Simulation summary

At the HSE06 level, BN in P-6m2 shows a calculated smallest direct gap of 5.842 eV. As measured, BN (hexagonal (h-BN), P63/mmc) has a smallest direct gap of 6.4 eV (film, 300 K, photocurrent spectroscopy). At the HSE06@PBE level, B3 zinc(II) oxide (+3% biaxial strain in the (111) plane) shows a calculated smallest direct gap of 2.274 eV. In the lab, unstrained ZnO (zinc blende, F-43m) shows a band gap of 3.27 eV. According to PW91, ScInN₂ in R3m (+2.25% uniaxial strain along [11-20]) has a calculated smallest direct gap of 1.313 eV. At the GW (G0W0 from PBE) level, α-lithia (at 8 GPa) shows a calculated smallest direct gap of 8.638 eV. At the PBE0@PBE level, perovskite potassium trifluorozincate (at 12 GPa) shows a calculated smallest direct gap of 9.699 eV. According to GW (G0W0 from PBE), fluorite-type SrCl2 in Fm-3m has a calculated smallest direct gap of 8.119 eV. In experiments on SrCl2 (Fm-3m), the band gap is 7.5 eV. At the GW (G0W0 from PBEsol) level, InBPSb in P3m1 shows a calculated smallest direct gap of 1.006 eV. At the GW (G0W0 from PBE) level, InGaN₂ in P3m1 shows a calculated smallest direct gap of 0.955 eV. As measured, In0.5Ga0.5N (alloy, wurtzite, P63mc) has a band gap of 1.75 eV (film, 295 K, optical absorption). According to GW (G0W0 from PBE), antiperovskite Sr3NSb in Pm-3m has a calculated smallest direct gap of 0.493 eV. As measured, it has a band gap of 1.15 eV (powder, diffuse reflectance). At the HSE06 level, rock-salt RbI in Fm-3m (at 1 GPa) shows a calculated smallest direct gap of 5.202 eV. When RbI (rocksalt, Fm-3m) at ambient pressure is measured, the band gap is 6.1 eV. At the GW (G0W0 from PBE) level, GeSiO₄ in Cmmm shows a calculated smallest direct gap of 5.639 eV. At the HSE06 level, Nowotny–Juza lithium zinc phosphide (at 12 GPa) shows a calculated smallest direct gap of 3.426 eV.